Computed values

We ran GW (G₀W₀@PBE) on hexagonal GeSiC$_{2}$ (P$\bar{6}$m2) and found that its calculated smallest direct gap is 2.219 eV.
We ran PBE+U on orthorhombic K$_{2}$TaVO$_{6}$ (Amm2) and found that its calculated smallest direct gap is 2.509 eV.
We ran HSE06@PBE on monoclinic Ga$_{3}$Al$_{3}$As$_{2}$N$_{4}$ (Cm) and found that its calculated smallest direct gap is 2.889 eV.
We ran HSE06@PBE on a sheet of SnGeBi4Te8 (+3.6% biaxial strain in its plane) and found that its calculated smallest direct gap is 1.170 eV.
We ran PBE+D3(BJ) on orthorhombic Ti$_{2}$N$_{2}$ClBr (Pmm2) and found that its calculated smallest direct gap is 0.584 eV.
We ran r²SCAN on orthorhombic HfWO$_{5}$ (Pmn2$_{1}$) (-3.6% [100] uniaxial strain) and found that its calculated smallest direct gap is 1.291 eV.
When pyrite platinum diphosphide is calculated with rev-vdW-DF2, the calculated smallest direct gap is 1.547 eV.
We ran GW (G₀W₀@LDA) on 2H-gallium(III) phosphide (+1.6% [11$\bar{2}$0] uniaxial strain) and found that its calculated smallest direct gap is 1.918 eV. In the lab, GaP (P63mc) shows a band gap of 2.19 eV (nanostructure, film, 10 K, photoluminescence excitation).
When FeAsS (P21/c) (+2.25% shear strain between [100] and [010]) is calculated with HSE, the calculated smallest direct gap is 1.766 eV. Measurements on unstrained FeAsS (P21/c) find a band gap of 0.78 eV.
When cubic SrTiO3 (Pm-3m) is calculated with GW (G₀W₀@PBE), the calculated smallest direct gap is 3.560 eV. Experiment gives it a smallest direct gap of 3.75 eV (cubic perovskite).
We ran HSE06@PBE on trigonal Ba$_{2}$MgBr$_{6}$ (P$\bar{3}$m1) and found that its calculated smallest direct gap is 4.393 eV.
When a sheet of Ti2Se3S (+3% biaxial strain in its plane) is calculated with r²SCAN, the calculated smallest direct gap is 0.989 eV.
We ran GGA-PBE on orthorhombic Li$_{2}$HOCl (Pnma) (-1.2% (001) biaxial strain) and found that its calculated smallest direct gap is 5.573 eV.
When a sheet of GeSe is calculated with HSE, the calculated smallest direct gap is 1.542 eV.
We ran HSE06@PBE on a 2D sheet of SnSb$_{2}$S$_{2}$Te$_{2}$ (biaxially strained in plane by +0.5%) and found that its calculated smallest direct gap is 0.617 eV.
When cubic Cs$_{2}$AgYCl$_{6}$ (Fm$\bar{3}$m) (under biaxial strain of +2% in the (001) plane, other dimensions fixed) is calculated with GGA-PBEsol, the calculated smallest direct gap is 4.027 eV.
We ran HSE on trigonal HfSSe (P3m1) (-2.4% (0001) biaxial strain) and found that its calculated smallest direct gap is 2.041 eV.
We ran HSE on GaAlPSb (Pmm2) (on the lattice of GaAlAsSb) (remark: doubtful: the step to a band edge, which was taken from another method's bands, may not hold here) and found that its calculated smallest direct gap is 0.851 eV.
When rhombohedral CdHgSSe (R3m) is calculated with HSE, the calculated smallest direct gap is 0.457 eV.
When tetragonal Ga$_{5}$P$_{4}$As (I$\bar{4}$m2) is calculated with rSCAN, the calculated smallest direct gap is 1.741 eV. In experiments on GaP0.8As0.2 (alloy, F-43m), the smallest direct gap is 2.44 eV (polycrystal, 1e+17 carriers per cm³, 300 K, electroreflectance).
We ran r2SCANh on hexagonal CsNiI$_{3}$ (P6$_{3}$/mmc) and found that its calculated smallest direct gap is 2.514 eV and its largest spin moment on one atom is 1.501 μB. Experiment gives CsNiI3 (P63/mmc) an optical gap of 1.47 eV (powder, diffuse reflectance).
We ran GW (G₀W₀@PBE) on tetragonal Ti$_{2}$Pt$_{2}$GeSi (P$\bar{4}$m2) and found that its calculated smallest direct gap is 1.314 eV.
We ran PW91 on cubic K$_{2}$NiF$_{6}$ (potassium hexafluoronickelate) (Fm$\bar{3}$m) (in the Rb$_{2}$NiF$_{6}$ lattice) and found that its calculated smallest direct gap is 1.611 eV.
When trigonal Rb$_{2}$PdC$_{2}$ (P$\bar{3}$m1) is calculated with DFT-LDA, the calculated smallest direct gap is 1.516 eV. Measurements on it find a smallest direct gap of 2.77 eV (powder, diffuse reflectance).